Computed values

LAK predicts that orthorhombic AgCuAu2Sn2 (space group Cmcm, no. 63) (remark: doubtful: it includes the strain energy of another functional's geometry) has a formation energy of 0.04 eV per atom. DFT-LDA predicts that cubic Li2AgPd (space group Fm-3m, no. 225) has an atomic volume of 13.1 Å3/atom. r2SCAN meta-GGA predicts that a neutral O vacancy (next to 1 Mn) in Sr2MnO4 (space group I4/mmm) (28-atom cell) (remark: doubtful: the moment doesn't fit the electron count, so bands are partly filled on this k-mesh) has a calculated maximum gap around the Fermi energy of 0.632 eV and a calculated HOMO-LUMO energy gap ΔEHL of 0.000 eV. PET-OMat-S (machine-learned potential) gives hexagonal TiRe2 (space group P6_3/mmc, no. 194) a formation energy of -0.22 eV per atom. SCAN gives LiGaO2 (space group Pna21) (remark: doubtful: it includes the strain energy of another functional's geometry) a formation energy of -2.24 eV per atom. r2SCAN meta-GGA gives tetragonal LaCo2Ge2(101) (space group I4/mmm, no. 139) (11.4 Å film) (remark: doubtful: it includes the strain energy of another functional's geometry) a surface energy of 1.50 J/m2. r2SCAN meta-GGA predicts that a sheet of monoclinic InSe (space group C2/m) (1 layer) has an electron band mass of 0.32 m_0. DFT (PBEsol) predicts that hexagonal MgIn2TiN4(11-20) (space group P-6m2, no. 187) (8.8 Å film) has an electron affinity of 4.05 eV. HSE06@PBE gives a nanosheet of orthorhombic GeS (space group Pnma, no. 62) (1 layer) an E_vac − E_VBM of 5.45 eV. When GeS (orthorhombic layered, Pnma) is measured, the ionisation energy is 5.74 eV (XPS). DFT (PBEsol) gives L10 FeNi an atomic volume of 10.8 Å3/atom. Measurements on it find a volume of 11.49 Å³/atom (diffraction). DFT (PBEsol) predicts that Zn on the Al site (site 2 of 2) in monoclinic InGaAl2O6 (space group Cm, no. 8) (1 in 6) has a largest local magnetic moment (spin contribution) of 0.152 μB. r²SCAN+D3(BJ) predicts that a nanosheet of trigonal MgAl2H8 (space group P-3m1, no. 164) (1 layer) has an E_vac − E_VBM of 8.19 eV. rev-vdW-DF2 predicts that a nanosheet of monoclinic Sn4SeS3 (space group Pm, no. 6) (1 layer) has a nearest-neighbor distance averaged over all atoms of 2.648 Å, a distance between the outermost atomic planes of 8.498 Å, a lattice constant a of 4.088 Å and a b-axis length of 4.331 Å. GFN1-xTB (tight binding) gives Ti5NbN6 (space group P-3m1) a bulk modulus B of 237 GPa. r2SCAN meta-GGA predicts that S on the P site in filled skutterudite LaFe4P12 (1 in 24) (remark: doubtful: it includes the strain energy of another functional's geometry) has a substitutional energy of -0.51 eV. DFT (PBEsol) gives rhombohedral TaNbC2 (space group R-3m, no. 166) a near-Fermi-level density of states (DOS, window half-width ≈ 0.4 eV) of 0.339 states/eV per atom. DFT (PBE) gives a neutral Se-on-Te antisite in rhombohedral HgCdSeTe (space group R3m, no. 160) (28-atom cell, from the pure elements) an E_f of -0.19 eV. DFT (PBE) predicts that wurtzite AlP (space group P6_3mc, no. 186) has a calculated energy band gap of 1.94 eV. In experiments on AlP (F-43m), the band gap is 2.45 eV (300 K). DFT (PBEsol) gives hexagonal ScIn3C3(11-20) (space group P-6m2, no. 187) (9.5 Å film) an E_vac − EF of 3.60 eV. RPBE gives trigonal WMo3N4 (space group P-3m1, no. 164) a near-Fermi-level density of states (DOS, window half-width ≈ 0.4 eV) of 0.394 states/eV per atom. DFT (PBEsol) predicts that WC-type MoP(11-20) (11.2 Å film) has an E_vac − EF of 4.63 eV. r2SCAN meta-GGA gives monoclinic TiSn2S6 (space group C2/m, no. 12) an electron band mass of 1.13 m_0. revTPSS predicts that monoclinic Ag2Ga2Se3S (space group C2, no. 5) (remark: doubtful: it includes the strain energy of another functional's geometry) has an energy relative to the composition-weighted average of AgGaS2 and AgGaSe2 in their I-42d forms of 0.726 meV atom⁻¹. PET-OMat-S (machine-learned potential) gives orthorhombic Fe4Co2NiPd (space group Pmma, no. 51) (remark: doubtful: it relaxed to a cell whose proportions differ from the given one's by over 8%) an atomic volume of 12.1 Å3/atom. SevenNet-l3i5 (machine-learned potential) predicts that a neutral Ce vacancy defect in tetragonal CeNi2GaAs (space group I4mm, no. 107) (25-atom cell, from the pure elements) has an E_f of 3.20 eV. PET-OMat-S (machine-learned potential) predicts that trigonal Hf2TiC3(10-10) (space group P-3m1, no. 164) (8.3 Å film) has a surface energy of 3.45 J/m2. DFT (PBEsol) gives tetragonal AlCu(110) (space group P4/mmm, no. 123) (14.0 Å film) a near-Fermi-level density of states (DOS, window half-width ≈ 0.2 eV) of 0.343 states/eV per atom. B3LYP gives a neutral Te vacancy defect (site 3 of 5) in monoclinic BiSb3SeTe5 (space group Cm, no. 8) (30-atom cell) a calculated maximum gap around the Fermi energy of 0.712 eV and a calculated HOMO-LUMO energy gap ΔEHL of 0.712 eV. GFN1-xTB (tight binding) gives tetragonal Al2AsP (space group P-4m2, no. 115) an atomic volume of 21.4 Å3/atom. DFT-LDA gives Fe substituting for Pb in PbCdTe2 (space group R-3m) (1 in 7) a near-Fermi-level density of states (DOS, window half-width ≈ 0.4 eV) of 0.319 states/eV per atom, a spin polarization near the Fermi level of -29.38 %, a total spin magnetic moment of the cell of 3.987 μB and a largest local magnetic moment (spin contribution) of 3.046 μB. DFT (PBE) predicts that Ti2GeSi3 (space group C2) has a near-Fermi-level density of states (DOS, window half-width ≈ 0.2 eV) of 0.377 states/eV per atom. DFT (PBEsol) gives Co on the Cu site in cubic CaCuH3 (space group Pm-3m, no. 221) (1 in 8) a substitutional energy of -0.86 eV.